Simulation summary

Task: estimate the r2SCAN+rVV10 result for In$_4$BiAs$_3$ (P$\bar{4}$3m, cubic).
Answer: bulk modulus K 53 GPa

Task: estimate the DFT (r2SCAN) result for TlPbBi (Cmc21).
Answer: bulk modulus K 30 GPa

Task: estimate the DFT (r2SCAN) result for Li$_3$Tl (Fm$\bar{3}$m, cubic).
Answer: bulk modulus K 25 GPa

Task: estimate the DFT (r2SCAN) result for α-diplatinum silicide.
Answer: bulk modulus K 228 GPa

Task: estimate the r2SCAN+rVV10 result for cesium fluorosulfite (CsSO$_2$F) (P2$_1$/m, monoclinic).
Answer: bulk modulus K 18 GPa

Task: estimate the DFT (r2SCAN) result for BaCdO$_2$ (P3$_1$21, trigonal).
Answer: bulk modulus K 75 GPa

Q: What does DFT (r2SCAN) give for GaGeO$_3$ (P2$_1$/c, monoclinic)?
A: The bulk modulus K is 106 GPa.

Q: What does r2SCAN+rVV10 give for Sr3MgO (Pm-3m)?
A: The bulk modulus K is 35 GPa.

Task: estimate the DFT (r2SCAN) result for Ruddlesden–Popper Ba$_3$Zr$_2$O$_7$.
Answer: bulk modulus K 130 GPa

Q: What does DFT (r2SCAN) give for SrCd$_2$Ga$_2$ (I4/mmm, tetragonal)?
A: The bulk modulus K is 53 GPa.

Q: What does DFT (r2SCAN) give for TiMoAl$_6$ (P4/mmm, tetragonal)?
A: The bulk modulus K is 134 GPa.

Q: What does DFT (r2SCAN) give for ZrNi$_2$Si$_3$ (I4/mmm, tetragonal)?
A: The bulk modulus K is 173 GPa.

Q: What does DFT (r2SCAN) give for ordered Mn$_3$Ge$_{0.5}$Si$_{0.5}$ (P$\bar{6}$m2, hexagonal)?
A: The bulk modulus K is 97 GPa.

Task: estimate the DFT (r2SCAN) result for B33 nitinol (Cmcm, orthorhombic).
Answer: bulk modulus K 168 GPa
As measured, TiNi (phase not stated) has a bulk modulus of 140 GPa.

Q: What does DFT (r2SCAN) give for magnesium orthotellurate (Mg$_3$TeO$_6$) (R$\bar{3}$, rhombohedral)?
A: The bulk modulus K is 137 GPa.

Q: What does DFT (r2SCAN) give for Ta$_8$Sn (R$\bar{3}$, rhombohedral)?
A: The bulk modulus K is 188 GPa.

Q: What does DFT (r2SCAN) give for Fe$_3$CoB$_4$ (Pm, monoclinic)?
A: The bulk modulus K is 238 GPa.

Task: estimate the r2SCAN+rVV10 result for MgGeAs2 (I-42d).
Answer: bulk modulus K 61 GPa

Task: estimate the r2SCAN+rVV10 result for ordered Bi$_2$Se$_{1.5}$S$_{1.5}$ (R3m, rhombohedral).
Answer: bulk modulus K 35 GPa

Task: estimate the DFT (r2SCAN) result for trinickel phosphide (Ni$_3$P) (I$\bar{4}$, tetragonal).
Answer: bulk modulus K 221 GPa
Experimentally, it has a bulk modulus of 195 GPa (schreibersite, 298 K, isothermal, 3rd-order Birch-Murnaghan fit, powder and single-crystal data combined, synchrotron XRD compression).

Q: What does DFT (r2SCAN) give for Rh$_3$Ir$_2$ (P2$_1$/m, monoclinic)?
A: The bulk modulus K is 321 GPa.

Task: estimate the DFT (r2SCAN) result for La$_3$Ga$_8$ (Immm, orthorhombic).
Answer: bulk modulus K 73 GPa

Q: What does DFT (r2SCAN) give for Y$_3$GaO$_6$ (Cmc2$_1$, orthorhombic)?
A: The bulk modulus K is 150 GPa.

Q: What does r2SCAN+rVV10 give for In$_5$P$_3$S$_3$ (Pmm2, orthorhombic)?
A: The bulk modulus K is 43 GPa.

Task: estimate the DFT (r2SCAN) result for wurtzite-derived Mg$_2$SbN$_3$.
Answer: bulk modulus K 125 GPa

Q: What does r2SCAN+rVV10 give for La$_2$SnSe (R$\bar{3}$m, rhombohedral)?
A: The bulk modulus K is 56 GPa.

Task: estimate the DFT (r2SCAN) result for ZrRuGe (Ima2, orthorhombic).
Answer: bulk modulus K 193 GPa

Q: What does DFT (r2SCAN) give for zinc telluride (ZnTe) (F$\bar{4}$3m, cubic)?
A: The bulk modulus K is 50 GPa.
Experimentally, ZnTe (F-43m) has a bulk modulus of 51 GPa (cubic ZnS type, mean cation polyhedral modulus, equals crystal's by symmetry).

Task: estimate the r2SCAN+rVV10 result for ordered GeTe$_{0.8}$Se$_{0.2}$ (I4/mmm, tetragonal).
Answer: bulk modulus K 54 GPa
Experiment gives GeTe0.8Se0.2 (alloy, R3m) a bulk modulus of 45 GPa (synchrotron powder XRD in a diamond anvil cell).